Computed values

Ag2ZnO4 (#88) / N12 / calculated lowest direct band-gap energy E_dir: 0.969 eV
Mg2ZnN2 (I4/mmm), -3.6% biaxial strain in the (100) plane, other dimensions held / HSE06 / calculated lowest direct band-gap energy E_dir: 1.114 eV
thallium hexafluoroarsenate (#148), +3% biaxial strain in the (11-20) plane / GW (G0W0@PBEsol) / calculated lowest direct band-gap energy E_dir: 8.980 eV
CdZn4S3Se2 (#160) / LDA / calculated lowest direct band-gap energy E_dir: 1.101 eV
KCuCl2 (#122), -1.5% biaxial strain in the (001) plane / PBEsol / calculated lowest direct band-gap energy E_dir: 1.430 eV
K2ThPbSeS3 (#6) / PBEsol / calculated lowest direct band-gap energy E_dir: 1.987 eV
CdGaSbS (#160), -2.4% biaxial strain in the (11-20) plane / HSE06 / calculated lowest direct band-gap energy E_dir: 0.886 eV / strain-induced change in total energy: 12.01 meV atom⁻¹ / mean in-plane normal stress in the tension-positive convention: -2.747 GPa
Be2SSe (#122), at 10 GPa / HSE06 / calculated lowest direct band-gap energy E_dir: 3.494 eV
lutetium niobate (#12) / HSE06 / calculated lowest direct band-gap energy E_dir: 5.346 eV
NbOCl2Br (#12), at 8 GPa / DD-r2SCANH / calculated lowest direct band-gap energy E_dir: 3.307 eV
InAl2N3 (#156), -3% uniaxial strain along [0001] / DD-RSH-CAM / calculated lowest direct band-gap energy E_dir: 2.947 eV
Fr2NaGaCl5F (I4mm), +1.8% shear strain between [110] and [001] / HSE06 / calculated lowest direct band-gap energy E_dir: 4.458 eV
Ga4BP5 (#119) / MGGAC / calculated lowest direct band-gap energy E_dir: 1.368 eV
Ag5BiF8 (C2/m) / HSE06 / calculated lowest direct band-gap energy E_dir: 3.314 eV
Na2Pd3O4 (#71), -1% uniaxial strain along [001] / DD-RSH-CAM / calculated lowest direct band-gap energy E_dir: 2.885 eV
hexagonal-diamond germanium, -1.5% uniaxial strain along [1-100] / HSE06 / calculated lowest direct band-gap energy E_dir: 0.330 eV
In3Al2N5 (I-4m2) / DD-r2SCANH / calculated lowest direct band-gap energy E_dir: 1.830 eV; vs experiment: Al0.40In0.60N (alloy, P63mc): optical gap 2.3 eV (film, 298 K, apparent gap, high residual carrier concentration, optical transmittance)
Sc5Al2N7 (R-3m), +1.5% biaxial strain in the (0001) plane / r²SCAN / calculated lowest direct band-gap energy E_dir: 1.813 eV
LuSi2NbO8 (#82) / DSH+SOC / calculated lowest direct band-gap energy E_dir: 5.407 eV
silica (#62) / optPBE-vdW / calculated lowest direct band-gap energy E_dir: 5.638 eV; vs experiment: SiO2 (P42/mnm): optical gap 8.75 eV (single crystal, 290 K, optical absorption threshold)
chalcopyrite zinc germanium phosphide (#122), +3.6% biaxial strain in the (001) plane / GW (G0W0@r2SCAN) / calculated lowest direct band-gap energy E_dir: 1.603 eV; vs experiment: unstrained ZnGeP2 (chalcopyrite, I-42d): smallest direct gap 2.34 eV (298 K, at Gamma)
alpha-lead(II) oxide, -1.5% biaxial strain in the (110) plane / B3PW91 / calculated lowest direct band-gap energy E_dir: 3.581 eV; vs experiment: unstrained PbO (P4/nmm): smallest direct gap 2.84 eV (300 K, optical absorption)
ScGaN2 (#160), on the lattice of ScAlN2 / LAK / calculated lowest direct band-gap energy E_dir: 3.192 eV
ZrSSe (#11) / HSE06+D3 / calculated lowest direct band-gap energy E_dir: 1.582 eV
SiSn (P-6m2), +1% biaxial strain in the (0001) plane / M06-SX / calculated lowest direct band-gap energy E_dir: 0.554 eV
Al5N2PAs2 (R3m) / PBE0 / calculated lowest direct band-gap energy E_dir: 0.621 eV
KNa2AuS2 (#58) / HSE06 / calculated lowest direct band-gap energy E_dir: 3.274 eV / hole effective mass (harmonic mean over directions): 2.207 m₀ / Voigt–Reuss–Hill shear modulus: 7.17 GPa / Young's modulus E in the Hill approximation: 18.85 GPa / ν (Hill average): 0.314 / polycrystalline longitudinal sound velocity: 2.806 km s⁻¹
GaAlBP3 (#156), +1.5% biaxial strain in the (0001) plane / r²SCAN / calculated lowest direct band-gap energy E_dir: 1.247 eV
C40 chromium disilicide (#180), +3% uniaxial strain along [11-20] / HSE06 / calculated lowest direct band-gap energy E_dir: 1.534 eV / strain-induced change in total energy: 12.66 meV atom⁻¹ / σ (uniaxial, tension positive): 11.52 GPa; vs experiment: unstrained CrSi2 (P6222): smallest direct gap 0.67 eV (optical absorption)
Ag2PAsO6 (#2) / HSE06 / calculated lowest direct band-gap energy E_dir: 2.518 eV
Pb5S4Te (P3m1) / CAM-B3LYP / calculated lowest direct band-gap energy E_dir: 3.799 eV
GaAlAs2 (#12) / HISS / calculated lowest direct band-gap energy E_dir: 1.353 eV